According to r2SCAN+rVV10, AgS2O6Cl2 (space group P-1, triclinic) has a V/N of 19.0 Å3/atom.
According to r²SCAN, CeP7 (space group P2_1/c, monoclinic) has a V/N of 20.2 Å3/atom.
At the r2SCAN+rVV10 level, NH4ScF4 (space group Pnma) shows a V/N of 10.4 Å3/atom. Measurements on it find a volume of 10.73 Å³/atom (93 K, diffraction).
According to r²SCAN, Na3TlO2 (space group Pnma) has a V/N of 17.0 Å3/atom. In the lab, Na3TlO2 (Pnma) shows a volume of 17.18 Å³/atom (diffraction).
According to r²SCAN, Sr2ZnTaO6 (space group C2/m, monoclinic) has a V/N of 12.6 Å3/atom.
At the r²SCAN level, Cm(CN2)Cl (space group P2_1/m, monoclinic) shows a V/N of 15.0 Å3/atom.
According to r²SCAN, monoclinic HoP5O14 (space group C2/c, monoclinic) has a V/N of 12.8 Å3/atom. Measurements on HoP5O14 (C2/c) find a volume of 12.77 Å³/atom (diffraction).
At the r2SCAN+rVV10 level, C11H14N2OS (space group P-1) shows a V/N of 9.1 Å3/atom.
At the r²SCAN level, Ba5SrZn6 (space group Cmmm, orthorhombic) shows a V/N of 33.1 Å3/atom.
At the r²SCAN level, Cu4Si (space group Imma, orthorhombic) shows a V/N of 11.7 Å3/atom.
At the r²SCAN level, La3AlGe2 (space group Pnma, orthorhombic) shows a V/N of 27.7 Å3/atom.
According to r²SCAN, Fe5Co2 (space group R-3m) has a V/N of 11.5 Å3/atom.